Compound  Space group  Functional  Remark  Result  experiment
tetragonal CeVO4  I41/amd  BLYP  -  spin magnetic moment of Ce 0.81 μB  -
CeB4  P4/mbm  HSE06 hybrid DFT  -  spin magnetic moment of Ce 0.90 μB  -
Ce3Al  P63/mmc  vdW-DF-cx  -  spin magnetic moment of Ce 0.32 μB  -
CeCoIn5  P4/mmm  r2SCAN+D4  -  spin magnetic moment of Ce 0.97 μB; spin magnetic moment of Co 1.00 μB  -
CeNiC2  Amm2  r2SCAN0  -  spin magnetic moment of Ce 0.98 μB  ordered moment 0.25 μB (orthorhombic CeNiC2 type, for Ce, neutron diffraction)
CeRu2Si2  I4/mmm  BEEF-vdW  -  spin magnetic moment of Ce 0.00 μB  -
CeSn3  Pm-3m  revPBE  -  spin magnetic moment of Ce 0.76 μB  -
CeCo3B2  P6/mmm  HSE06 hybrid DFT  -  spin magnetic moment of Ce 1.02 μB; spin magnetic moment of Co 1.46 μB  -
CeB6  Pm-3m  MS2  -  spin magnetic moment of Ce 0.99 μB  ordered moment 0.7 μB (CaB6 type, for Ce, 1.3 K)
NaCeP2Se6  P21/c  DFT-LDA  -  spin magnetic moment of Ce 0.93 μB  -
Ce7Ni3  P63mc  r2SCAN+rVV10  it relaxed far from the starting structure  spin magnetic moment of Ce 0.43 μB  -
Ce6Si4S17  P-1  r2SCAN meta-GGA  -  spin magnetic moment of Ce 1.00 μB  -